Compound  Space group  Case  Theory  Remark  Result  experiment
Cr3NbN4  P4/mmm  -  revPBE  -  volume 9.8 Å³ per atom  -
Ta  Fm-3m  -  DFT-PBEsol  -  volume 18.2 Å³ per atom  Ta (P-421m): volume = 18.44 Å³/atom (295 K, diffraction)
MnFeAu2  Pmmm  at the lattice parameters of MnFePt2  DFT-r2SCAN  -  theoretical band gap 0.00 eV  -
Cs2Sn2Cl3Br3  P4mm  -  HSE06@PBE  -  theoretical smallest direct gap 1.103 eV  CsSnCl1.5Br1.5 (alloy, Pm-3m): band gap = 2.26 eV (diffuse reflectance)
moissanite-6H (SiC)  -  -  GFN1-xTB (tight binding)  -  theoretical smallest direct gap 2.961 eV  SiC (cubic, F-43m): smallest direct gap = 6.0 eV (300 K)
CaCN2  R-3m  +2.4% strain along [11-20], no Poisson relaxation  HSE06@PBE  -  theoretical smallest direct gap 5.414 eV  -
Tb2PrCo2Ge3  Cmcm  -  DFT-PBE  -  lattice constant a 4.196 Å; lattice constant b 10.72 Å; lattice constant c 14.20 Å  -
HfTiO4  P-4m2  pressurized to 9 GPa  DFT-PBEsol  -  volume 9.9 Å³ per atom  -
Al4P3N  Amm2  -  r2SCAN+rVV10  doubtful: it includes the strain energy of another functional's geometry  formation energy -0.74 eV per atom  -
TiPtSTe3  -  nanosheet, -1.5% in-plane biaxial strain  DFT-PBE  doubtful  work function 4.37 eV  -
ZrSnO4  P-3m1  +1.5% biaxial strain parallel to (0001)  HSE06@PBE  -  theoretical band gap 3.28 eV  -
PbZrO3  I4/m  -  r2SCAN+rVV10  -  volume 16.8 Å³ per atom  PbZrO3 (Pbam): volume = 14.27 Å³/atom (100 K, diffraction)